Computed values

With DFT (PBEsol), we obtain for alpha-molybdenum diboride (-3% equibiaxial strain in (112̄0)) an average volume per atom of 8.3 Å³/atom. When unstrained MoB2 (P6/mmm) is measured, the volume is 8.36 Å³/atom (diffraction).

With r2SCAN meta-GGA, we obtain for trigonal CrNb₂CN₂ (P3̄m1, no. 164) a calculated electronic band gap of 0.00 eV.